According to PBE, the monoclinic ordered Cs0.5Rb0.5GaS2(100) surface (C2) (17.7 Å thin film) has a calculated Eg of 2.58 eV.

According to PBEsol, the ullmannite-type PdSbS(001) surface (9.4 Å thin film) has a calculated Eg of 0.00 eV.

According to HSE06@PBE, the SrC2-I(110) surface (11.6 Å thin film) has a calculated Eg of 2.97 eV.

In experiments on HInO2 (Pmn21), the optical gap is 3.7 eV (at an unstated temperature, by diffuse reflectance, on a powder). At the PBE0@PBE level, the orthorhombic HInO2(100) surface (Pmn21) (10.0 Å thin film) shows a calculated Eg of 4.00 eV.